Computed values

Within r2SCAN meta-GGA, Mg₂SnZnO₄ (I4mm, No. 107) (under 6 GPa) is found to have a volume of 11 Å³ per atom.

Within DFT (PBEsol), ilmenite-type MnSnO3 (R-3) is found to have a volume of 12 Å³ per atom. Experimentally, MnSnO3 (R-3) has a volume of 12.02 Å³/atom (diffraction).